DFT results

According to HSEsol, rhombohedral LaScBiAlO<sub>6</sub> (space group R3) has a calculated minimum direct band gap of 3.665 eV.

At the B3LYP level, hexagonal rubidium fluoride (RbF) (space group P6<sub>3</sub>/mmc) shows a calculated minimum direct band gap of 6.904 eV. In the lab, RbF (Fm-3m) shows a band gap of 10.3 eV.

According to optB88-vdW, orthorhombic SnGeSeTe (space group Pmn2<sub>1</sub>) ([001] axis strained uniaxially by +1%) has a calculated minimum direct band gap of 0.798 eV.

At the LDA (VWN) level, rhombohedral WSTe (space group R3m) (+1.5% shear, axes [0001] and [1-100]) shows a calculated minimum direct band gap of 1.631 eV.

At the PBE level, monoclinic HfSnO<sub>4</sub> (space group P2/c) (biaxial ε<sub>∥</sub> = -2.4%, (010) plane) shows a calculated minimum direct band gap of 3.321 eV.

At the HSE06 level, trigonal W<sub>3</sub>MoS<sub>2</sub>Se<sub>6</sub> (space group P3m1) shows a calculated minimum direct band gap of 1.003 eV.

At the HSE06 level, a sheet of TiSSe (on the lattice of SnSSe) shows a calculated minimum direct band gap of 1.121 eV.

At the GW (G0W0 from PBE) level, trigonal HfSSe (space group P3m1) ([0001] axis strained uniaxially by -4.5%) shows a calculated minimum direct band gap of 2.278 eV.